DFT results

Within GGA-PBE, ZnCoNiSi (F4̄3m) (at 6 gigapascals) is found to have a cell volume per atom of 11.2 Å^3/atom.
Within GGA-PBE, TaAlPb₂O₆ (P4/mmm) (remark: without LO-TO splitting) is found to have a highest optical phonon frequency at Γ of 702 cm-1.
Within GGA-PBE, AlW₃ (Immm) (+3.6% [001] uniaxial strain) is found to have a cell volume per atom of 16.0 Å^3/atom.
Measurements on unstrained Si3N4 (P31c) find an optical gap of 5.6 eV (powder, diffuse reflectance edge). Within GGA-PBE, alpha-Si₃N₄ (P31c) (biaxially strained by -2.4% in the (101̄0) plane, cell otherwise fixed) is found to have a computed smallest valence-to-conduction band gap at the same k-point of 4.590 eV.
Ni₂OS (R3̄m) was studied in PET-OMat-S (machine-learned potential), where its lowest zone-centre optic mode frequency (negative when imaginary) equals 159.2 cm-1.
Within revPBE, ZrAl₂MgO₆ (R32) is found to have a computed energy band gap of 3.78 eV.
W3MoGeSi7 (Pmm2) (+2.25% shear strain between [001] and [010]) was studied in r²SCAN, where its avg. NN distance r_NN equals 2.584 Å, its shortest W–neighbor distance in the first coordination shell equals 2.589 Å and its maximum distance from W to its first-shell neighbors equals 2.681 Å.
AlAuSb₄O₁₂ (P2/m) (-1.6% isotropic strain within the (010) plane) was studied in GGA-PBE (remark: doubtful), where its density of states within about 0.4 eV of the Fermi energy equals 0.101 states/eV per atom.
MgZnO2 (Pmn21) was studied in rigid-ion Morse (force field), where its cell volume per atom equals 11.8 Å^3/atom.
Within GGA-PBE, SiSn (Fm3̄m) is found to have a cell volume per atom of 22.6 Å^3/atom.
SnAs₂S₂Te₂ (I4̄m2) was studied in PET-MAD-S 1.6 (machine-learned potential), where its ΔH_f equals 0.12 eV per atom.
When unstrained CdS (cubic, F-43m) is measured, the band gap is 2.5 eV (298 K). cubic CdS (F4̄3m) (biaxially strained by -1.5% in the (001) plane, cell otherwise fixed) was studied in HSE, where its computed smallest valence-to-conduction band gap at the same k-point equals 1.896 eV.